First-principles data

Experimentally, unstrained Cu2O (cuprite, Pn-3m) has a density of 6.14 g/cm³ (from specific gravity). When copper(I) oxide (Cu₂O) (R-3m) (+1.2% [1-100] uniaxial strain) is calculated with DFT (PBEsol), the unit-cell parameter a is 6.355 Å, the lattice parameter c is 10.54 Å, the mass density is 3.919 g/cm3, the average nearest-neighbour interatomic distance is 1.837 Å, the shortest bond length from O to its first coordination sphere is 1.828 Å and the longest O bond length in the first coordination shell is 1.882 Å. We ran DFT (PBEsol) on TaNbW2Si8 (Cmm2) (Cmm2 order with 25% unlike pairs) and found that its average DOS within approximately ±0.4 eV of the Fermi level is 0.241 states/eV per atom and its total energy with respect to the Cmm2 configuration with 50% unlike-atom pairs is 4.646 meV atom⁻¹. Measurements on SnO2 (P42/mnm) find a band gap of 3.5 eV (n-type electrode). We ran GW (G₀W₀@PBE) on tin dioxide (SnO₂) (P6₂22) and found that its calculated minimum direct energy gap is 4.013 eV. When SiGeO4 (Cmmm) (+3% uniaxial strain along [001], other dimensions held) is calculated with DFT (PBE), the average nearest-neighbour interatomic distance is 1.842 Å, the shortest bond length from O to its first coordination sphere is 1.821 Å and the longest O bond length in the first coordination shell is 1.955 Å. We ran DFT (r2SCAN) on palladium silicide (Pd₂Si) (P6₃/mmc) (at the lattice parameters of Ni₂Si) and found that its average DOS within approximately ±0.2 eV of the Fermi level is 0.299 states/eV per atom. When Sc₂YGaN₄ (Pmmm) is calculated with PET-OMat-S (machine-learned potential) (remark: without LO-TO splitting), the highest phonon wavenumber at q = 0 (without LO–TO splitting) is 597 1/cm. When zinc-blende HgSe (F-43m) (+2.4% biaxial strain in the (111) plane, other dimensions held) is calculated with DFT (PBEsol), the minimum optical phonon frequency ω_min at the Γ point (imaginary modes negative) is 109.3 1/cm. When Al₃PAsSb (P3m1) (at 4 GPa) is calculated with PBE+D2, the conduction-band effective mass is 0.33 m₀. We ran vdW-DF-cx on magnesium plumbide (Mg₂Pb) (Fm-3m) (remark: doubtful) and found that its average DOS within approximately ±0.2 eV of the Fermi level is 0.064 states/eV per atom. When AuScO₂ (R-3m) is calculated with DFT (PBEsol), the directionally averaged hole effective mass (harmonic mean) is 0.350 m₀. When Co₃Ge₂ (P-6m2) (+0.75% [0001] uniaxial strain) is calculated with optB88-vdW, the total magnetic moment per atom is 0.36 μB per atom. When Cu₂GaAlS₄ (I-4) (at the lattice parameters of Cu₂GaAlSe₄) is calculated with DFT (PBE), the average nearest-neighbour interatomic distance is 2.412 Å and the mean distance d_avg of the 4 nearest atoms from the S site is 2.441 Å. As measured, CrF3 (R-3c) has a = 4.986, c = 13.214 Å (time-of-flight neutron powder diffraction) and a density of 3.8 g/cm³ (288 to 298 K). When CrF3 (R-3c) (spins alternating (0001) planes) is calculated with DFT (PBEsol), the unit-cell parameter a is 4.943 Å, the lattice parameter c is 13.20 Å, the mass density is 3.888 g/cm3 and the average nearest-neighbour interatomic distance is 1.904 Å. When Ag₃Mn₂FeO₆ (P-3m1) is calculated with PBE+U, the total magnetic moment per atom is 0.00 μB per atom. We ran PBE+D3(BJ) on AuInCl₄ (C2/m) (at 0.5 GPa) and found that its average volume per atom is 24.9 A^3/atom. When Al2PCl (P3m1) is calculated with DFT (PBEsol), the conduction-band effective mass is 0.36 m₀.